Calculated properties

Ga₂Sr₂O₅ in No. 61 by r²SCAN -> volume 14.1 Å3/atom
ordered CdSe₀.₂₅S₀.₇₅ in No. 31 by r²SCAN (remark: no self-trapped carrier was found) -> self-trapping energy of the hole polaron 0.00 eV
TlIn3S5 in C2/m by r²SCAN -> smallest principal value of the conduction-band effective mass tensor 0.36 m_e, electron effective mass in the heaviest direction 5.85 m_e, CB to CB+1 separation ΔE at the CBM k-point 0.60 eV, minimum CB to CB+1 separation ΔE_min around the CBM 0.37 eV, energy separation between the CBM and the opposite-spin conduction band edge 0.00 eV, hole effective mass in the lightest direction 1.04 m_e
Al₉Pd₂Ca₃ (001) surface in No. 71 by r2SCAN+rVV10 -> workfunction 3.39 eV
TiRb₂TeO₆ in No. 146 by HSE06 -> volume 16.0 Å3/atom
PtTi₃C₂ in No. 194 by r²SCAN -> modulus of rigidity (G) 98 GPa, tensile modulus 256 GPa
Al₄ZrC₄ in No. 164, fluorine at an interstitial site by GGA-PBEsol -> binding energy for single-F insertion 1.31 eV, relaxation volume Ω_rel of an interstitial fluorine atom 6.9 Å^3, net cell magnetic moment change ΔM for one added F atom 0.00 μ_B
ordered W₀.₅Mo₀.₅C (010) surface in No. 25 by r²SCAN -> γ_surf 3.79 J m⁻²
Os₂NdGeC in No. 63 by r²SCAN -> volume 16.3 Å3/atom
MgCa₂Sr in No. 99 by r²SCAN -> modulus of rigidity (G) 10 GPa, tensile modulus 26 GPa
MgBa₂Ge₂O₇ in No. 113 by HSE06 -> calculated direct gap E_g^dir 5.66 eV
PtCo₃ (110) surface in No. 221 by r²SCAN -> workfunction 4.63 eV
thallium indium sulfide-III by HSE06+D3 -> volume 22.9 Å3/atom; vs experiment: volume = 23.43 Å³/atom (diffraction)
Ga₅Ni₃Zr₂ (021) surface in No. 36, no spin by r²SCAN -> γ_surf 1.72 J m⁻²
Y3Cu2Ga in P-3m1 by r²SCAN -> heat of formation -0.37 eV per atom
tetragonal BiOBr in P4/nmm by HSE06+D3 -> magnetization M 0.00 Bohr magnetons per atom
GaRhZr in No. 189 by r²SCAN -> B_0 163 GPa
V₄SiC₂ in No. 63, oxygen at an interstitial site by r²SCAN -> binding energy for single-O insertion 0.90 eV, relaxation volume Ω_rel of an interstitial oxygen atom 8.7 Å^3, net cell magnetic moment change ΔM for one added O atom 0.00 μ_B
NiTbGe₂ in No. 63 by revTPSS (remark: 4f levels left out) -> calculated band gap 0.00 eV
GaNb₄₈Si₁₅ in No. 1 by r²SCAN -> magnetization M 0.00 Bohr magnetons per atom
diamond-cubic Ge in Fd-3m by r2SCAN+rVV10 -> average surface energy γ_avg of the Wulff particle 1.277 J m⁻², Wulff shape flatness 1, elongation of the crystal's equilibrium form 1, ECS sphericity 0.98, ΔE_f (5 nm particle) 0.220 eV per atom; vs experiment: surface energy = 1.06 J/m² ({111} implied)
Zr2GaN in P63/mmc by r2SCANh -> volume 16.0 Å3/atom
AlCr₄ in No. 87 by r²SCAN -> magnetization M 0.00 Bohr magnetons per atom
BaLa2O4 in Fd-3m, (100) surface by r²SCAN -> γ_surf 0.84 J m⁻²
chalcopyrite CdSiAs2 in I-42d by r2SCAN+rVV10 -> calculated band gap 1.15 eV; vs experiment: band gap = 1.55 eV (chalcopyrite, at Γ)
In6TeO12 in R-3 by HSE06 -> volume 12.2 Å3/atom
NiLaB₃O₇ in No. 67, gap: HSE06, wavelength: 589, thickness: 500 by r2SCAN+U with independent particles and HSE06's gap, at 589 nm -> sub-direct-gap refractive index n(589 nm) 1.87, birefringence at 589 nm (if below the direct band gap) 0.027
Li2Mg6Cu in P-62m by r²SCAN -> average surface energy γ_avg of the Wulff particle 0.69 J m⁻², fraction of the Wulff shape covered by the predominant {hkl} family 52 %, Wulff shape flatness 1, elongation of the crystal's equilibrium form 1.23, ECS sphericity 0.93, ΔE_f (5 nm particle) 0.086 eV per atom
NiSm₃Si₂ in No. 62 by r²SCAN (remark: 4f moments left out; the magnetic order is undecided) -> magnetization M 0.16 Bohr magnetons per atom
ordered HfSe₁.₅S₁.₅ in No. 6 by r2SCAN+D4 -> modulus of rigidity (G) 21 GPa, tensile modulus 53 GPa
Ir₄MgBa₅O₁₈ in No. 1 by r²SCAN -> largest atom-resolved magnetic moment 0.96 μ_B, volume magnetization μ_0M 0.00 T, energy change from FM to the most stable non-FM ordering -90 meV per magnetic atom
ZrMg₂Sc₂ in No. 139 by r²SCAN -> heat of formation 0.02 eV per atom